Task: estimate the DFT-HSE06 result for BiFeO3 (P4mm) (uniaxial [110] strain of -1.2%).
Answer: net magnetic moment 0.00 μB per atom
Experimentally, BiFeO3 (perovskite) has a saturation moment per atom of 0.01 μB (in a saturating field, 5 K, weak ferromagnetism of canted antiferromagnet, epitaxial film, SQUID magnetometry).

Task: estimate the DFT-HSE06 result for ReVS2Se2 (P-6m2).
Answer: net magnetic moment 0.33 μB per atom

Q: What does DFT-PBEsol give for Mn6CN2 (P-31m)?
A: The net magnetic moment is 1.19 μB per atom.

Q: What does DFT-PBEsol give for KGdSSe (R3m) (constrained to the KLaSSe lattice)?
A: The net magnetic moment is 1.75 μB per atom.

Q: What does rev-vdW-DF2 give for VPtS4 (P-3m1)?
A: The net magnetic moment is 0.18 μB per atom.

Q: What does vdW-DF-C09 give for SrRuO3 (I4/mcm) (under biaxial strain of -1.2% in the (100) plane)?
A: The net magnetic moment is 0.28 μB per atom.
Experimentally, unstrained SrRuO3 (Pnma) has a saturation moment per atom of 0.32 μB.

Task: estimate the DFT-r2SCAN result for ScCoNiGe2 (I-4m2).
Answer: net magnetic moment 0.25 μB per atom

Task: estimate the MS1 result for GdNaS2 (R-3m).
Answer: net magnetic moment 1.75 μB per atom
In experiments on it, the saturation moment per atom is 1.8 μB (powder, 0.5 K, SQUID magnetometry).

Task: estimate the DFT-PBEsol result for YFeCd5 (P4/mmm) (under biaxial strain of +0.8% in the (110) plane) (remark: not the ground state).
Answer: net magnetic moment 0.00 μB per atom

Task: estimate the DFT-r2SCAN result for Co3Fe2Pt (P3m1).
Answer: net magnetic moment 1.97 μB per atom

Task: estimate the HSE06+D3(BJ) result for 2H-VTe2 (constrained to the TaTe2 lattice).
Answer: net magnetic moment 0.33 μB per atom

Q: What does DFT (LDA) give for VCuTe2 (P21/m) (parallel spin alignment)?
A: The net magnetic moment is 0.45 μB per atom.